Fe$_3$Pt$_4$Ti$_2$ [C2/m, monoclinic] / r²SCAN / volume per atom: 14.3 Å3/atom
Gd$_2$LiO$_6$Os [P2$_1$/c, monoclinic] / r²SCAN / volume per atom: 11.7 Å3/atom
beta-lithium nitridoborate / r²SCAN / volume per atom: 9.3 Å3/atom; vs lab value: Li3BN2 (P42/mnm): volume 9.45 Å³/atom (diffraction)
CoGa$_5$V [P4/mmm, tetragonal] / r²SCAN / volume per atom: 14.7 Å3/atom
IrK$_3$NaO$_6$ [R$\bar{3}$c, rhombohedral] / r²SCAN / volume per atom: 15.8 Å3/atom
AlPtSr [Pbcm, orthorhombic] / r²SCAN / volume per atom: 22.9 Å3/atom
FeNi2Ir [Pmmn] / r²SCAN / volume per atom: 12.0 Å3/atom
CrMn$_2$O$_6$ [P$\bar{3}$1m, trigonal] / r2SCAN+U / volume per atom: 9.2 Å3/atom
V2Ni5Pt2 [P-1] / r²SCAN / volume per atom: 12.1 Å3/atom
Mo$_4$Rh$_5$V [Pmmm, orthorhombic] / r²SCAN / volume per atom: 14.3 Å3/atom
MoO3 [P63/m] / r²SCAN / volume per atom: 15.4 Å3/atom; vs lab value: MoO3 (Pnma): volume 12.69 Å³/atom (diffraction)
Cl$_{18}$N$_4$P$_6$ [P2$_1$/m, monoclinic] / r2SCAN+rVV10 / volume per atom: 24.1 Å3/atom
C12H14Cl2I4N2Pb [P21/c] / r2SCAN+rVV10 / volume per atom: 15.6 Å3/atom
Br$_2$Ga$_2$I$_2$Pb [C2/m, monoclinic] / r2SCAN+rVV10 / volume per atom: 35.9 Å3/atom
GaGeMn$_2$ [I4mm, tetragonal] / r²SCAN / volume per atom: 15.7 Å3/atom
Ni$_5$SbSc$_{12}$ [Immm, orthorhombic] / r²SCAN / volume per atom: 19.7 Å3/atom
B$_2$BaBe$_2$O$_6$ [C2/c, monoclinic] / r²SCAN / volume per atom: 10.6 Å3/atom; vs lab value: B2BaBe2O6 (Fddd): volume 10.89 Å³/atom (diffraction)
C$_{15}$H$_{16}$N$_4$O$_2$ [P$\bar{1}$, triclinic] / r2SCAN+rVV10 / volume per atom: 8.7 Å3/atom
AgPt$_2$V [P4/mmm, tetragonal] / r²SCAN / volume per atom: 15.3 Å3/atom
GaO$_6$PYb$_2$ [I4/m, tetragonal] / r²SCAN / volume per atom: 10.2 Å3/atom
H$_9$Ni$_2$Zr$_4$ [P$\bar{1}$, triclinic] / r²SCAN / volume per atom: 8.7 Å3/atom; vs lab value: volume 8.79 Å³/atom (298 K, diffraction)
CaLa12In3 [P4/mmm] / r²SCAN / volume per atom: 34.2 Å3/atom
MgScTiS4 [Imma] / r²SCAN / volume per atom: 20.8 Å3/atom
Ti$_2$O (dititanium monoxide) [Cmcm, orthorhombic] / r²SCAN / volume per atom: 12.0 Å3/atom
CdSb-type zinc monoantimonide / r2SCAN+rVV10 / volume per atom: 25.2 Å3/atom; vs lab value: volume 24.41 Å³/atom (diffraction)
MnF6 [P-1] / r2SCAN+U+rVV10 / volume per atom: 11.9 Å3/atom
Ni3Pt4Sb [I4/mmm] / r²SCAN / volume per atom: 14.2 Å3/atom
K4N2Br3 [C2/c] / r2SCAN+rVV10 / volume per atom: 30.5 Å3/atom
Ba$_3$BiN [Pm$\bar{3}$m, cubic] / r2SCAN+rVV10 / volume per atom: 33.5 Å3/atom
ClF$_6$Np$_2$ [Immm, orthorhombic] / r²SCAN / volume per atom: 15.5 Å3/atom
CuRh3O6 [Cmmm] / r2SCAN+U / volume per atom: 10.9 Å3/atom
Nd$_2$O$_6$Rb$_3$Y [C2/m, monoclinic] / r²SCAN / volume per atom: 18.3 Å3/atom